DFT results

According to HSE06, CuAlF6 (11-20) in R-3 (slab thickness = 9.7 Å) has a largest spin moment on one atom of 1.293 μB.
At the r2SCAN level, aluminum incorporated on the tungsten sublattice in tetragonal tungsten trioxide in P4/ncc (substitution level 1/8) shows a largest spin moment on one atom of 1.187 μB.
According to r2SCAN, GdZnPO (11-20) in R-3m (slab thickness = 5.8 Å) has a largest spin moment on one atom of 6.914 μB.
At the r2SCAN+rVV10 level, rubidium incorporated on the cesium sublattice in cesium hexachlororuthenate(IV) in Fm-3m (substitution level 1/8) (remark: doubtful: the cells may be in different spin or electronic states, so their differences needn't come from the stated change) shows a largest spin moment on one atom of 1.454 μB.
According to SCAN, LiMnCl3 in R-3 has a largest spin moment on one atom of 4.511 μB.
At the HISS level, KCrSeTe in R3m shows a largest spin moment on one atom of 3.402 μB.
At the HSE06 level, BaEr2NiO5 in Immm shows a largest spin moment on one atom of 2.974 μB. Measurements on it find an ordered moment of 7.9 μB (for Er, 4 K, neutron powder diffraction).
According to AM05, La2Ni2O5 in C2/c (remark: doubtful: the moment doesn't fit the electron count, so bands are partly filled on this k-mesh) has a largest spin moment on one atom of 1.060 μB.
At the PBEsol+SOC level, NdRuAsO (100) in P4/nmm (slab thickness = 4.0 Å) shows a largest spin moment on one atom of 2.823 μB.
At the r2SCAN+rVV10 level, the (110) surface of K2NaCrF6 in Fm-3m (5.8 Å film) shows a largest spin moment on one atom of 2.499 μB.
According to LDA, Cr2Cu2SbS6 in C2/m has a largest spin moment on one atom of 2.598 μB and a hole mass (harmonic mean over directions) of 0.692 m_e.
According to HLE17, a sheet of CrClBr2 in C2/m (2 layers) has a largest spin moment on one atom of 3.311 μB.